Calculations on In2AlGaS4 in P1, #1 (using the In2AlGaSe4 cell parameters) with PBEsol (remark: without LO-TO splitting) yield a top zone-centre optical mode of 403 cm⁻¹.

Calculations on Ta6MoRh in Cmmm, #65 with PBEsol (remark: without LO-TO splitting) yield a top zone-centre optical mode of 221 cm⁻¹.

With PBEsol, we obtain for NiSbTe in Pmn21, #31 (remark: without LO-TO splitting) a top zone-centre optical mode of 224 cm⁻¹.

With PBEsol, we obtain for V4NiPd in Cmmm, #65 (remark: without LO-TO splitting) a top zone-centre optical mode of 305 cm⁻¹.

With HSE06+D3(BJ), we obtain for PdPtSn2S8 in P-1 (+3.6% biaxial strain in the (100) plane) (remark: without LO-TO splitting) a top zone-centre optical mode of 349 cm⁻¹.

With LDA, we obtain for Pd3Si in Pm-3m (remark: without LO-TO splitting) a top zone-centre optical mode of 256 cm⁻¹.

Calculations on FeRhCoSi in F-43m, #216 (-1% uniaxial deformation along [001]) with r²SCAN (remark: without LO-TO splitting) yield a top zone-centre optical mode of 296 cm⁻¹.

Calculations on W2NiAl3 in R-3m (-4.5% uniaxial strain along [0001]) with EAM (force field) (remark: doubtful: it relaxed to a cell whose proportions differ from the given one's by over 8%; without LO-TO splitting) yield a top zone-centre optical mode of 464 cm⁻¹.

Calculations on Cd4SnSe5 in I4/mmm with PET-OMat-S (machine-learned potential) (remark: without LO-TO splitting) yield a top zone-centre optical mode of 147 cm⁻¹.

Calculations on GaSbSSe3 in P1, #1 with PBEsol (remark: without LO-TO splitting) yield a top zone-centre optical mode of 338 cm⁻¹.

With LDA, we obtain for Pb3ZnS2Se2 in R3m, #160 (remark: without LO-TO splitting) a top zone-centre optical mode of 236 cm⁻¹.

Calculations on CdSnS3 in Pnma, #62 with PET-OMAD-S (machine-learned potential) (remark: without LO-TO splitting) yield a top zone-centre optical mode of 344 cm⁻¹.

With GFN1-xTB (tight binding), we obtain for GeSi3 in I-42d, #122 (-1.5% uniaxial deformation along [100]) (remark: without LO-TO splitting) a top zone-centre optical mode of 442 cm⁻¹. In experiments on Si0.75Ge0.25 (diamond-type random alloy, Fd-3m), the highest zone-centre phonon is 502 cm⁻¹ (film, 300 K, Raman scattering).

With r²SCAN, we obtain for Al2SeSTe in Cc, #9 (remark: without LO-TO splitting) a top zone-centre optical mode of 459 cm⁻¹.

With MACE-MPA-0+D3(BJ) (machine-learned potential), we obtain for Na2Al2S3Se in C2, #5 (remark: without LO-TO splitting) a top zone-centre optical mode of 448 cm⁻¹.

With r²SCAN, we obtain for Cd5STe4 in R3m, #160 (-0.8% uniaxial deformation along [1-100]) (remark: without LO-TO splitting) a top zone-centre optical mode of 268 cm⁻¹.